- Cs3In5Ga4 in I-4m2: DFT-HSE06 computed energy gap 0.47 eV
- Tl3Sm3HfS8 in R-3m, rhombohedral: r2SCAN+rVV10 (remark: 4f levels left out) computed energy gap 1.26 eV
- Rb6MoP4 in P6_3mc, hexagonal: DFT-HSE06 computed energy gap 1.13 eV
- La6GeSe3S2 in C2/m, monoclinic: DFT-HSE06 computed energy gap 0.00 eV
- C30H28B2N2O4 in P-1: DFT-HSE06 computed energy gap 3.35 eV
- Eu2B5O9(OH)·H2O in P1, triclinic: DFT-HSE06 computed energy gap 3.09 eV
- Ba3MgGa3 in P6_3/mmc, hexagonal: DFT-r2SCAN computed energy gap 0.00 eV
- SmPdP in P6_3/mmc, hexagonal: DFT-HSE06 (remark: 4f levels left out) computed energy gap 0.00 eV
- C10H4ClNO2S2 in Pnma, orthorhombic: DFT-HSE06 computed energy gap 1.68 eV
- ZnTe in P6_3mc, hexagonal: DFT-HSE06 computed energy gap 2.33 eV [measured: ZnTe (phase not stated): band gap 2.26 eV (300 K, direct; zincblende and wurtzite not distinguished)]
- C7H10FN3O3S in P-1, triclinic: DFT-HSE06 computed energy gap 4.83 eV
- Pd12SnBi3 in P4/mmm: DFT-r2SCAN computed energy gap 0.00 eV
- C4H6CuO6 in P2_1/c, monoclinic: r2SCAN+rVV10 computed energy gap 1.72 eV
- Sc2WO6 in P4_2/mnm, tetragonal: DFT-HSE06 computed energy gap 3.95 eV
- La3Sc5O12 in Ia-3d, cubic: DFT-HSE06 computed energy gap 5.22 eV
- Tl3TeF in Pm-3m, cubic: DFT-HSE06 computed energy gap 0.38 eV
- FeIr4Zn2Ge in P4/mmm, tetragonal: DFT-HSE06 computed energy gap 0.00 eV
- Ba2TaWO6 in Fm-3m, cubic: DFT-HSE06 computed energy gap 0.77 eV
- chalcopyrite CuAlS2 in I-42d: DFT-HSE06 computed energy gap 3.16 eV [measured: band gap 3.5 eV (optical absorption and thermoreflectance)]
- Y4Te3S in R-3m, rhombohedral: r2SCAN+rVV10 computed energy gap 0.00 eV
- TaVMoFe in F-43m, cubic: DFT-r2SCAN computed energy gap 0.00 eV
- YbPS4 in I41/acd: DFT-HSE06 computed energy gap 1.39 eV
- Tl3La3HfS8 in R-3m, rhombohedral: DFT-HSE06 computed energy gap 1.93 eV
- CePrBr5 in P2_1/m, monoclinic: DFT-HSE06 (remark: 4f levels left out) computed energy gap 0.76 eV